Simulation summary

| formula | space group | system | lab value | method | result |
|---|---|---|---|---|---|
| ScO | Pmmn | - | - | r²SCAN | shear modulus 59.1 GPa; Young's modulus 155 GPa |
| Ti4AlSi7 | I-4m2 | - | - | r²SCAN | formation energy -0.56 eV/atom |
| tetragonal Zr<sub>3</sub>Ir intermetallic | I-42m, tetragonal | (001) facet | - | r²SCAN | surface energy 1.80 J/m2 |
| monoclinic Sb<sub>2</sub>AsS<sub>2</sub> | C2/m, monoclinic | - | - | G0W0@r2SCAN (with r2SCAN's spin-orbit coupling added) | calculated least direct gap by G0W0 with spin-orbit coupling 0.81 eV; calculated excess of the least direct gap over the band gap by G0W0 with spin-orbit coupling 0.19 eV |
| monoclinic ZrO<sub>2</sub> | P2<sub>1</sub>/c, monoclinic | - | volume 11.70 Å³/atom (diffraction) | r2SCAN, at 300 K with vibrations | volume at 300 K with vibrations by r2SCAN 11.91 Å³ per atom |
| tetragonal MnAu intermetallic | P4/mmm, tetragonal | - | - | r²SCAN | shear modulus 38 GPa; Young's modulus 104 GPa |
| CdAlSbS | Pca21 | light: sun, lifetime: 1, gap: G0W0, bands: semilocal | - | AMSET (on r2SCAN's bands) | mobility of electrons in the cell 487.3 cm²/(V s); mobility of holes in the cell 62.3 cm²/(V s) |
| arsenopyrite-type RuSbS | - | - | - | r2SCAN+rVV10 | shear modulus 99 GPa; Young's modulus 243 GPa |
| GdCrB4 | Pbam | - | - | r2SCAN+rVV10 | volume 9.9 Å³/atom |
| Ti4ZnGa5 | P4/m | - | - | r2SCAN with the coupling to phonons | Sommerfeld coefficient γ in r2SCAN 13.87 mJ/(mol K²) |
| Mg2RhH4 | Immm | - | - | r²SCAN | density 3.46 g/cm³; energy above competing phases 31 meV/atom; cohesive energy 2.96 eV/atom; states at Fermi level 0.07 per eV per atom |
| trigonal strontium copper sulfide SrCu<sub>2</sub>S<sub>2</sub> | P-3m1, trigonal | - | - | HSE | calculated least direct gap 2.16 eV |